Calculated properties

HSE06 run on ZrRuSi2 [R-3m], on the lattice of ZrCoSi2 (remark: without LO-TO splitting) finished: highest zone-center phonon = 456 cm⁻¹
PBEsol run on Sn3Si6C [Imm2], +2% biaxial strain in the (001) plane finished: longest distance from C to its first shell of neighbours = 2.314 Å, strain normal to the (001) plane = -1.780 %
SCAN run on SnSi3CGe3 [Pmm2] finished: volume = 19.7 Å³ per atom
HSE06 run on LaPdZnSi2 [I-4m2] finished: bulk modulus = 112 GPa
WC run on K2TlInI4 [P2/m] finished: calculated smallest direct gap = 2.543 eV
LC-ωPBE run on Cd2Hg2ZnSe5 [Cm], +1.5% biaxial strain in the (001) plane finished: calculated band gap = 5.30 eV
LDA run on Lu2HfC2 [Immm] finished: calculated band gap = 0.00 eV
PBEsol run on BaBiAsB2O7 [R3] finished: hole mass (harmonic mean over directions) = 1.609 m_e, shear modulus (Hill average) = 25.26 GPa, Young's modulus (Hill average) = 68.79 GPa, highest zone-centre vibration of the computed cell = 1084 cm⁻¹, Poisson's ratio (Hill average) = 0.362, longitudinal speed of sound in a polycrystal = 4.513 km/s
LDA run on GaCoF6 [R-3] finished: magnetic moment = 0.50 μB per atom
PBEsol run on Al2GaN3 [P-3m1] finished: elastic constant C33 = 617.9 GPa, elastic constant C44 = 162.8 GPa, Poisson's ratio (Hill average) = 0.196, longitudinal speed of sound in a polycrystal = 9.821 km/s, transverse speed of sound in a polycrystal = 6.041 km/s, elastic Debye temperature = 966.4 K
r2SCAN run on Ti2RhC [P63/mmc], on the lattice of V2RhC finished: phonon-limited resistivity at 300 K = 10.8 μΩ cm
PBEsol run on ordered In0.5Ga0.5Se0.25S0.75 [Pm] (remark: doubtful) finished: static dielectric constant = 16.5
r2SCAN+SOC run on NbTa2C2 [R-3m] finished: formation energy = -0.74 eV per atom
PET-MAD-S 1.6+D3(BJ) (machine-learned potential) run on ZnAl2Se4 [I-42m], +2% biaxial strain in the (110) plane, other dimensions held (remark: without LO-TO splitting) finished: highest zone-center phonon = 406 cm⁻¹
r2SCAN run on Ta2Ru [P4/mmm] finished: lattice constant a = 3.195 Å, lattice constant c = 9.675 Å, density = 15.57 g/cm³, mean distance to the nearest neighbour = 2.762 Å
r2SCAN run on Cs2AcLaSe4 [P2/m] (remark: doubtful) finished: hole mass (harmonic mean over directions) = 0.686 m_e
GW (G0W0 from PBE) run on Rb2SeBr4 [I4/mmm], +2% biaxial strain in the (110) plane finished: calculated smallest direct gap = 3.922 eV
PBEsol run on In4Bi2SbSe [I-42m] finished: volume = 36.0 Å³ per atom
r2SCAN+D3(BJ) run on YScNb2O8 [P2] (remark: doubtful) finished: hole mass (harmonic mean over directions) = 2.709 m_e
r2SCAN run on NbIr [Cmcm] finished: volume = 16.4 Å³ per atom; vs lab value: NbIr (P4/mmm): volume = 15.66 Å³/atom (diffraction)
HSE06 run on CuNiSb [P4/nmm] finished: calculated band gap = 0.00 eV
r2SCAN run on Pb5CdSe3Te3 [P3m1] finished: electron effective mass = 0.19 electron masses
HSE06+D3(BJ) run on HfZrTiSeS5 [Cm] finished: hole mass (harmonic mean over directions) = 0.500 m_e
rigid-ion Morse (force field) run on Ca2Al2O5 [Ima2] finished: volume = 11.2 Å³ per atom